According to PW91, a sheet of Ga2NCl has an E_vac − E_VBM of 5.74 eV.
According to DFT (PBE), LaLuAl2O6 [I-42m] (+2% biaxial strain in the (001) plane) (remark: doubtful) has a hole conductivity effective mass (directional harmonic mean) of 1.250 m0.
At the r2SCAN+rVV10 level, monoclinic Mg₄HfSnO₈ [C2/m, monoclinic] shows a calculated lowest direct bandgap of 3.819 eV.
At the PET-OMat-S (machine-learned potential) level, cubic sodium (Na) [Im3̄m, cubic] (under 4 GPa pressure) shows an average volume per atom of 27.5 Å³ per atom. Measurements on Na (Im-3m) at ambient pressure find a volume of 37.98 Å³/atom (78 K, diffraction).
According to PET-OMat-S (machine-learned potential), orthorhombic MnCdO₄ [Imma, orthorhombic] (under 9 GPa pressure) has an average volume per atom of 12.8 Å³ per atom.
According to r2SCAN meta-GGA, monoclinic Na₂Cr₉O₁₉ [C2/m, monoclinic] has a maximum spin magnetic moment on a single atom of 2.400 μB.
At the PET-OMat-S (machine-learned potential) level, rhombohedral sodium niobate (NaNbO₃) [R3c, rhombohedral] shows an average volume per atom of 12.6 Å³ per atom. As measured, it has a volume of 11.93 Å³/atom (84 K, diffraction).
According to rSCAN, SrAl2HfO6 [R32] (remark: doubtful: it includes the strain energy of another functional's geometry) has a formation energy per atom of -3.36 eV per atom.
At the rigid-ion Morse (force field) level, rhombohedral ordered Mg₀.₅Zn₀.₅O [R3̄m, rhombohedral] (biaxial ε∥ = +1.6%, (0001) plane) shows a lowest ω_opt(Γ) (< 0 if imaginary) of 183.4 cm⁻¹.
According to DFT (PBEsol), rhombohedral ordered PbS₀.₅Se₀.₅ [R3̄m, rhombohedral] (using the Sn₂SSe cell parameters) has a Voigt–Reuss–Hill shear modulus of 35.76 GPa, a polycrystalline Young's modulus (Hill) of 93.20 GPa, an elastic tensor component C11 of 126.5 GPa, an elastic tensor component C12 of 43.27 GPa, an elastic tensor component C13 of 67.72 GPa and an elastic tensor component C33 of 100.4 GPa.
At the PET-OMat-S+D3(BJ) (machine-learned potential) level, Ga2AlBAs4 [Pm] shows a formation energy per atom of -0.13 eV per atom.
According to DFT-LDA, Sn3ZnO4 [C2/m] has an average volume per atom of 15.9 Å³ per atom.
According to MS2, hexagonal hafnium nitride (HfN) [P6₃/mmc, hexagonal] has a formation energy per atom of -1.83 eV per atom. In the lab, HfN (B1, Fm-3m) shows a formation enthalpy of -88.2 kcal/mol, or -1.91 eV/atom (298 K).
At the DFT (PBEsol) level, tetragonal niobium dioxide (NbO₂) [I4₁/amd, tetragonal] shows a unit-cell edge length a of 4.001 Å, a length of lattice vector c of 8.713 Å, a density ρ of 5.948 g/cc, a mean nearest-neighbour distance of 2.001 Å, a shortest O nearest-neighbour distance of 2.001 Å and a longest center-to-vertex distance in the O coordination polyhedron of 2.139 Å. Experiment gives NbO2 (I41/a) a density of 5.9 g/cm³ (X-ray).
According to vdW-DF, tetragonal IrCuAl₂ [P4/mmm, tetragonal] has a mean density of states in a window of roughly ±0.2 eV centred on EF of 0.269 states/eV per atom and an avg. Fermi velocity vF of 7.133 10⁵ m/s.
At the MACE-MPA-0+D3(BJ) (machine-learned potential) level, tetragonal gadolinium oxysulfide (Gd₂O₂S) [I4/mmm, tetragonal] (remark: without LO-TO splitting) shows a maximum zone-center phonon frequency (no LO-TO splitting) of 530 cm⁻¹.
According to MACE-MPA-0 (machine-learned potential), CoAuCu2Sn4 [P2/m] (-1% biaxial strain in the (001) plane) has an average volume per atom of 19.7 Å³ per atom.
According to PET-OMat-S (machine-learned potential), trigonal Cs₄RhAgC₄ [P3̄m1, trigonal] has a formation energy per atom of 0.19 eV per atom.
According to SevenNet-l3i5 (machine-learned potential), rhombohedral CdSnSeTe [R3m, rhombohedral] has a formation energy per atom of -0.36 eV per atom.
According to DFT-LDA, rhombohedral ordered ZnS₀.₅Se₀.₅ [R3̄m, rhombohedral] has a mean density of states in a window of roughly ±0.2 eV centred on EF of 0.184 states/eV per atom.
At the PBEsol+D3 level, ZnCdSn4O6 [Cm] (+0.75% biaxial strain in the (010) plane) shows a calculated lowest direct bandgap of 1.370 eV.
According to r2SCAN meta-GGA, orthorhombic La₂TiO₅ [Pnma, orthorhombic] has a longest center-to-vertex distance in the Ti coordination polyhedron of 2.025 Å.
At the DFT (PBEsol) level, anti-CdCl2-type Cs2O [R-3m] shows a lowest ω_opt(Γ) (< 0 if imaginary) of 51.49 cm⁻¹.
According to LAK, MgSnO2 [Imma] (-3.6% uniaxial strain along [010], other dimensions held) has an effective mass of electrons of 0.98 m0.
At the RPBE level, hexagonal Na₂AlBC₂ [P6̄m2, hexagonal] shows an average volume per atom of 13.2 Å³ per atom.
At the PBE+D3(BJ) level, a 2D slab of gallium selenide (GaSe) shows an EA of 3.88 eV.
At the rVV10 level, trigonal SnPtS₄ [P3̄m1, trigonal] shows a density ρ of 5.736 g/cc, a mean nearest-neighbour distance of 2.526 Å, a unit-cell edge length a of 3.678 Å, a length of lattice vector c of 10.93 Å and an average S-site bond length (3 nearest neighbors) of 2.526 Å.
According to DFT (PBEsol), cubic NaNi₂ [Fd3̄m, cubic] (remark: doubtful) has a mean density of states in a window of roughly ±0.2 eV centred on EF of 1.126 states/eV per atom and a maximum spin magnetic moment on a single atom of 0.125 μB.
At the DFT (PBE) level, hexagonal K₆ZnTe₄ [P6₃mc, hexagonal] shows a static dielectric constant κ of 8.3.
According to PBE+U, hexagonal Ba₃Ir₂MnO₉ [P6₃/mmc, hexagonal] has a formation energy per atom of -2.21 eV per atom.
According to r2SCAN meta-GGA, trigonal HfZrTiSe₆ [P3m1, trigonal] has an average volume per atom of 21.5 Å³ per atom.
At the PET-MAD-S 1.6 (machine-learned potential) level, hexagonal indium (In) [P6/mmm, hexagonal] shows an average volume per atom of 26.3 Å³ per atom. Measurements on In (I4/mmm) find a volume of 26.02 Å³/atom (diffraction).